Simulation summary

crystal; symmetry; case; theory; remark; result; observed
Rb2AgAlCl6; Fm-3m; -; r²SCAN; -; volume per atom 25.7 Å³ per atom; -
ZrGeO4 (zirconium orthogermanate); I4_1/amd; +1% biaxial strain in the (001) plane, other dimensions held; optPBE-vdW; -; "energy relative to the unstrained structure 2.616 meV/atom; mean in-plane stress (negative in compression) 3.806 GPa"; -
PdPtSn2S8; P-1; +3.6% biaxial strain in the (100) plane, other dimensions held; rVV10; -; "energy relative to the unstrained structure 28.28 meV/atom; mean in-plane stress (negative in compression) 5.438 GPa"; -
wolframite indium orthotantalate; -; +1% biaxial strain in the (001) plane; PET-OMat-S (machine-learned potential); -; volume per atom 12.7 Å³ per atom; unstrained InTaO4 (P2/c): volume 11.98 Å³/atom (diffraction)
Na2BaPtO4; I-4m2; -; HSE; doubtful; calculated E_g^dir 0.526 eV; -
BaSrCu3O5; Amm2; -; r²SCAN; -; electronic DOS in a window of about ±0.2 eV centered on the Fermi energy 0.321 states/eV per atom; -
CaLaIrIn; Amm2; -; BLYP; -; "electronic DOS in a window of about ±0.2 eV centered on the Fermi energy 0.666 states/eV per atom; mean Fermi velocity ⟨v_F⟩ 3.578 10⁵ m/s"; -
Ag2CdThTe4; P2/m; -; r²SCAN; -; calculated E_g^dir 0.976 eV; -
Ga5N2Sb3; Imm2; -; PET-OMAD-S (machine-learned potential); -; E_form -0.08 eV per atom; -
Ti2S3 (dititanium trisulfide); C2/m; -; LDA; doubtful: it includes the strain energy of another functional's geometry; E_form -1.64 eV per atom; -
In2AlP2As; Cm; -; SevenNet-0+D3(BJ) (machine-learned potential); -; volume per atom 24.5 Å³ per atom; -
ordered Si0.75Ge0.25O2; P1; -; HSE; -; calculated E_gap 6.97 eV; -
ordered Hf0.25Zr0.75Cl2; R3m; -; HSE06+D3; -; volume per atom 21.5 Å³ per atom; -
B19 MoRh; Pmma; -; GGA-PBEsol; -; volume per atom 14.3 Å³ per atom; -
Sr2PtAl; R3m; +2% uniaxial strain along [11-20]; BEEF-vdW; -; calculated E_gap 0.00 eV; -
LaNaSeTe; R-3m; -; HSE; -; calculated E_gap 2.93 eV; -
KIrS2; P-3m1; -; r²SCAN; -; "lowest optical phonon frequency at Γ (imaginary shown as negative) 102.5 1/cm; mean electronic dielectric constant ε_∞ 7.673; long-wavelength refractive index n_∞ averaged over polarisation directions 2.770"; -
Rh (elemental rhodium); P6_3/mmc; +2% biaxial strain in the (0001) plane, other dimensions held; LDA; -; "electronic DOS in a window of about ±0.2 eV centered on the Fermi energy 1.523 states/eV per atom; mean Fermi velocity ⟨v_F⟩ 4.013 10⁵ m/s; energy relative to the unstrained structure 23.25 meV/atom; mean in-plane stress (negative in compression) 12.97 GPa"; -
Na2In2TeSe3; C2; on the lattice of Ag2In2TeSe3; LAK; -; calculated E_gap 2.34 eV; -
WMoSi3C5; R3m; -; GGA-PBEsol; -; electronic DOS in a window of about ±0.2 eV centered on the Fermi energy 0.330 states/eV per atom; -
MgS2; Pa-3; +2% biaxial strain in the (001) plane; GGA-PBEsol; -; calculated E_gap 2.24 eV; -
TlBiSe2 (thallium bismuth diselenide); R3m; -; RPA@r²SCAN; -; E_form -0.47 eV per atom; -
Y4NbV3Si4; I-42m; -; SevenNet-l3i5 (machine-learned potential); -; "elastic modulus C44 37.37 GPa; VRH Poisson's ratio 0.333; longitudinal wave speed c_L in a polycrystal 5.040 km s⁻¹; v_t (polycrystal) 2.523 km s⁻¹; Debye temperature from elastic constants 311.2 K"; -
Ba2ZrTiN4; I-4; -; GGA-PBEsol; without LO-TO splitting; maximum zone-center phonon frequency (no LO-TO splitting) 805 1/cm; -